DFT (r2SCAN) gives In3GaSe4 [P3m1] (-3% biaxial strain in the (0001) plane, other dimensions held) a theoretical minimum direct band gap of 1.232 eV.

DFT (PBEsol) predicts that ordered Sn0.25Si0.75O2 [Immm] (+3% biaxial strain in (010), no Poisson relaxation) (remark: without LO-TO splitting) has a highest Γ-point phonon frequency of 833 cm^-1.

MACE-MPA-0 (machine-learned potential) gives rock-salt AgCl (-0.8% uniaxial strain parallel to [001]) a cell volume per atom of 22.3 Å3/atom. Measurements on unstrained AgCl (Fm-3m) find a volume of 21.33 Å³/atom (diffraction).

PET-MAD-S 1.6 (machine-learned potential) gives CdSiAs2 [P3m1] a bulk modulus K of 58 GPa.

LAK gives YSc2GaN4 [I-4m2] a theoretical band gap of 1.27 eV.

WC predicts that Ni2Ge [Pnma] (-2.25% biaxial strain in the (001) plane, other dimensions held) has a theoretical band gap of 0.00 eV.

DFT (r2SCAN) predicts that Pb2SnNb3O9 [P-3m1] (+0.8% biaxial strain in the (0001) plane) has an average DOS within approximately ±0.4 eV of the Fermi level of 0.354 states/eV per atom, a ΔE vs. the undeformed cell of 0.415 meV atom⁻¹ and a mean in-plane stress σ_∥ (positive = tensile) of 0.853 GPa.

DFT (PBE) gives rock-salt SiC [Fm-3m] a ρ_calc of 3.988 g/cc, a mean nearest-neighbour distance of 2.029 Å, a cell length a of 4.057 Å and an avg. NN distance at the Si site (6 neighbors) of 2.029 Å. In the lab, SiC (6H, P63mc) shows a density of 3.21 g/cm³.